DFT results

rev-vdW-DF2 predicts that SiSe2 [P-3m1] has a volume per atom of 21.6 Å3/atom. Experiment gives SiSe2 (Ibam) a volume of 28.28 Å³/atom (diffraction).